According to GFN1-xTB (tight binding), tetragonal ordered Zr₀.₅Ti₀.₅Se₂ (I-4m2, tetragonal) (uniaxially strained by +1.5% along [100]) has a volume of 23.5 Å³/atom. Measurements on unstrained Zr0.5Ti0.5Se2 (P2/m) find a volume of 23.13 Å³/atom (diffraction). At the PBEsol level, Cr2Te3 (R-3) (-0.5% biaxial strain in the (11-20) plane) shows a volume of 23.5 Å³/atom. Experimentally, unstrained Cr2Te3 (P-31c) has a volume of 24.27 Å³/atom (diffraction). According to PBEsol, NaCl-type tin antimonide (uniaxially strained by -1% along [001]) has a volume of 28.0 Å³/atom. As measured, unstrained SnSb (Fm-3m) has a volume of 28.79 Å³/atom (diffraction). According to SCAN, tetragonal LiCaMg₂ (P4/mmm, tetragonal) (ε_biax = +2.4% in the (001) plane) has a volume of 26.6 Å³/atom. According to PET-OMAD-S (machine-learned potential), tetragonal TaWAl₆ (P4/mmm, tetragonal) has a volume of 15.2 Å³/atom. At the PBEsol+D3(BJ) level, orthorhombic Ba₂ZnBi₂ (Ibam, orthorhombic) (ε_biax = -1.5% in the (010) plane) shows a volume of 33.8 Å³/atom. Experiment gives unstrained Ba2ZnBi2 (Ibam) a volume of 36.96 Å³/atom (200 K, diffraction). According to PBE+U, monoclinic NaLi₂NiF₆ (P2₁/c, monoclinic) has a volume of 11.2 Å³/atom. At the r2SCAN level, tetragonal niobium(III) nitride (NbN) (I4₁md, tetragonal) (ε_biax = -1.5% in the (001) plane) shows a volume of 10.6 Å³/atom. In the lab, unstrained NbN (Fm-3m) shows a volume of 10.47 Å³/atom (diffraction). According to r2SCAN, hexagonal cadmium(II) sulfide (CdS) (P6₃mc, hexagonal) has a volume of 25.4 Å³/atom. Measurements on CdS (F-43m) find a volume of 24.81 Å³/atom (diffraction). At the PBE level, Ir2Pd2GeSi (P3m1) (+1.5% biaxial strain in the (10-10) plane) shows a volume of 15.4 Å³/atom. At the LDA level, tetragonal KLaSn₂O₆ (P4/mmm, tetragonal) shows a volume of 13.0 Å³/atom. At the LDA level, tetragonal PbSi₂ (I4/mmm, tetragonal) shows a volume of 20.0 Å³/atom.